{"formula": "Y2Ge3N4", "sg": "Pma2, #28", "xc": "r²SCAN", "formation energy [eV/atom]": -0.8}
{"formula": "yttrium zinc molybdenum oxide YZn2MoO6", "sg": "P42/n, #86", "xc": "r²SCAN", "formation energy [eV/atom]": -2.3}
{"formula": "copper nickel chromium oxide CuNi2CrO6", "sg": "P-1, #2", "xc": "r2SCAN+U", "formation energy [eV/atom]": -1.3}
{"formula": "Ti2RhCu2Ge2Si2", "sg": "P4/nmm, #129", "case": "spin polarisation off", "xc": "r²SCAN", "formation energy [eV/atom]": -0.4}
{"formula": "Zn2SnO4(CO2)", "sg": "R-3m, #166", "xc": "r2SCAN+rVV10", "formation energy [eV/atom]": -1.4}
{"formula": "BeAlBO4", "sg": "Cmcm, #63", "xc": "r²SCAN", "formation energy [eV/atom]": -2.9}
{"formula": "AuGa3O6", "sg": "P2/m", "xc": "r2SCAN+rVV10", "formation energy [eV/atom]": -1.6}
{"formula": "ruthenium boride Ru5B2", "sg": "C2/c, #15", "xc": "r²SCAN", "formation energy [eV/atom]": -0.1}
{"formula": "yttrium manganese phosphide Y2Mn3P4", "sg": "C2/m, #12", "xc": "r2SCAN+rVV10", "formation energy [eV/atom]": -1.1}
{"formula": "Ba3CaGeN4", "sg": "Pnna, #52", "xc": "r²SCAN", "formation energy [eV/atom]": -0.8}
{"formula": "InCr2BS6", "sg": "P21/m, #11", "xc": "r2SCAN+rVV10", "formation energy [eV/atom]": -0.8}
{"formula": "gadolinium scandium oxide GdSc3O6", "sg": "P21/m, #11", "xc": "r²SCAN", "formation energy [eV/atom]": -3.8}
{"formula": "vanadium tungsten silicide VWSi2", "sg": "Pm, #6", "xc": "r²SCAN", "formation energy [eV/atom]": -0.4}
{"formula": "Mn2CoGeC", "sg": "P4/mmm, #123", "xc": "r²SCAN", "formation energy [eV/atom]": 0.0}
{"formula": "tin silicide SnSi5", "sg": "I-4m2, #119", "xc": "r²SCAN", "formation energy [eV/atom]": 0.1}
{"formula": "AuSe", "sg": "C2/m", "expt.": "formation enthalpy = -1.9 kcal/mol (α, 298 K)", "xc": "r²SCAN", "formation energy [eV/atom]": -0.1}
{"formula": "carbon dioxide", "sg": "Pbcn, #60", "xc": "r²SCAN", "formation energy [eV/atom]": -1.4}
{"formula": "lithium cuprate", "sg": "C2/m, #12", "expt.": "Li2CuO2 (Immm): formation enthalpy = -778.2 kJ/mol (powder, 298 K, oxide melt drop solution calorimetry)", "xc": "r2SCAN+U", "formation energy [eV/atom]": -1.6}
{"formula": "MgSb2SiTe6", "sg": "P-3, #147", "xc": "r2SCAN+rVV10", "formation energy [eV/atom]": -0.3}
{"formula": "Ag2BiGeO5", "sg": "Pbca, #61", "xc": "r2SCAN+rVV10", "formation energy [eV/atom]": -1.0}
{"formula": "manganese iron hydride MnFe6H", "sg": "I4/mmm, #139", "xc": "r²SCAN", "formation energy [eV/atom]": 0.0}
{"formula": "Tl6Si2O7", "sg": "P-3, #147", "xc": "r²SCAN", "formation energy [eV/atom]": -1.7}
{"formula": "chromium niobium ruthenium selenide CrNbRuSe6", "sg": "P-1, #2", "xc": "r2SCAN+rVV10", "formation energy [eV/atom]": -0.7}
{"formula": "intermetallic Lu2Ta5V3Fe20", "sg": "I-4m2, #119", "xc": "r²SCAN", "formation energy [eV/atom]": 0.0}
{"formula": "CuCoO(AsO4)", "sg": "P-1, #2", "xc": "r2SCAN+U+rVV10", "formation energy [eV/atom]": -1.2}
{"formula": "GeSe3S", "sg": "P1, #1", "xc": "r2SCAN+rVV10", "formation energy [eV/atom]": -0.2}
{"formula": "NbMoO2", "sg": "R-3m", "xc": "r²SCAN", "formation energy [eV/atom]": -1.8}
{"formula": "Nb5N4", "sg": "P31m", "xc": "r²SCAN", "formation energy [eV/atom]": -1.2}
{"formula": "LaHfO2(AsO4)", "sg": "P-1, #2", "xc": "r2SCAN+rVV10", "formation energy [eV/atom]": -3.0}
{"formula": "Mn5CP2", "sg": "Cmcm, #63", "xc": "r2SCAN+rVV10", "formation energy [eV/atom]": -0.3}
{"formula": "silver tantalum niobium telluride Ag2TaNbTe5", "sg": "Fmmm, #69", "xc": "r2SCAN+rVV10", "formation energy [eV/atom]": -0.1}
{"formula": "Ag2Zn2O3(O2)", "sg": "P-4m2, #115", "xc": "r²SCAN", "formation energy [eV/atom]": -0.7}